DFT results

- AgInPCl [P-6m2], at 4 GPa: SevenNet-l3i5 (machine-learned potential) cell volume per atom 25 A^3/atom
- orthorhombic Ag1 Mn1 O2 [Cmcm, orthorhombic], +1% (001) biaxial strain: DFT (PBEsol) net spin moment 1.0 μB/atom
- CaPd5 [P6/mmm]: DFT-LDA lowest zone-center optical phonon frequency (negative if imaginary) 50.82 1/cm
- Bi4 Sb2 Te9, atomically thin sheet, +0.5% in-plane biaxial strain: PET-OMat-S+D3(BJ) (machine-learned potential) E(ε) − E(0) 0.317 meV/atom, mean in-plane stress (σ$_{xx}$ + σ$_{yy}$)/2 (negative in compression) 0.315 N/m
- N1 Ti1, [001] axis strained uniaxially by +1.5%: DFT (PBEsol) cell volume per atom 9 A^3/atom [expt.: unstrained N1 Ti1 (Fm-3m): volume 9.51 Å³/atom (diffraction)]
- orthorhombic Ag3 Cu3 Sb1 Sn1 [Pmm2, orthorhombic]: DFT (PBEsol) cell volume per atom 16 A^3/atom
- triclinic Ge2 O8 Si1 Zr1 [P1, triclinic]: DFT (PBEsol) total energy minus that of the C2 configuration in which 100% of pairs are unlike -2.621 meV/atom
- tetragonal Hf1 Nb1 O6 Sr2 [I4/m, tetragonal]: DFT (PBE) DOS(E$_F$) 0.251 states/eV per atom
- cubic Ag1 Sn3 [Pm$\bar{3}$m, cubic]: DFT (PBE) (remark: doubtful: the k-mesh, or the interpolation on it, may be too coarse) density of electronic states g(E) within roughly 0.2 eV on either side of the Fermi level 0.386 states/eV per atom, average band velocity magnitude at E$_F$ 8.254 10⁵ m/s
- spinel Sn$_3$N$_4$: DFT (PBE) D$_{calc}$ 7.173 g/cm3, mean NN distance 2.146 angstrom, lattice constant a 9.139 angstrom, mean first-shell distance at the Sn site 2.184 angstrom [expt.: density 7.42 g/cm³ (γ, spinel), a = 9.037 Å (powder, neutron diffraction)]
- spinel Co$_3$O$_4$: DFT (PBEsol) cell volume per atom 9 A^3/atom [expt.: volume 9.43 Å³/atom (301 K, diffraction)]
- cadmoselite (CdSe): DFT (PBEsol) cell volume per atom 28 A^3/atom [expt.: volume 28.05 Å³/atom (diffraction)]